Simulation summary

SnO (Pmn21), sheet, 4 layers | r²SCAN+D3(BJ) | calculated band-gap energy: 1.8 eV [measured: SnO (P4/nmm): optical gap = 4.2 eV (nanostructure, 1 layer, electron energy-loss onset)]
TaVNb2S8, sheet | PBEsol | electron work function: 5.5 eV
C15 HfZn₂, neutral Hf vacancy (V_{Hf}), 24-atom host supercell | r²SCAN | average displacement of first-nearest-neighbor atoms away from the defect site: -0.021 Å | maximum host-atom displacement: 0.199 Å
L12 PtNi₃ (No. 221), neutral B interstitial (Bᵢ), supercell size: 32 atoms, chemical potential limit: Ni-rich | MACE-MPA-0 (machine-learned potential) | defect formation energy: -0.1 eV